Calculated properties

Compound & Space group & System & Theory & Remark & Result & measured \\
\hline
rhombohedral TiHfCN & R3m & +1% axial strain along [11-20] at fixed cross-section & PBE & - & calculated band gap 0.00 eV & - \\
AlBiFe2O6 & R3 & +3% uniaxial strain along [0001] & PET-OMat-S (machine-learned potential) & - & volume 11.6 Å³ per atom & - \\
rhombohedral SnGeSe2 & R-3m & - & HSE03 & doubtful: the step to a band edge, which was taken from another method's bands, may not hold here & calculated band gap 0.00 eV & - \\
hexagonal SnC & P6_3mc & - & HSE06 & - & calculated smallest direct gap 1.756 eV & - \\
ScAlN2 & Pna21 & - & PBE & doubtful: it includes the strain energy of another functional's geometry & formation energy -1.50 eV per atom & - \\
trigonal RuNi2Si6 & P-3m1 & - & LDA & - & density of states within about 0.2 eV of the Fermi level 0.243 states/eV per atom & - \\
cubic CdO & Fm-3m & - & PBEsol & - & volume 13.0 Å³ per atom & volume 12.95 Å³/atom (diffraction) \\
β-NaS & P63/mmc & -3% biaxial strain in the (11-20) plane & PBEsol & - & lowest optical phonon at the zone centre (negative if imaginary) 70.27 cm⁻¹ & - \\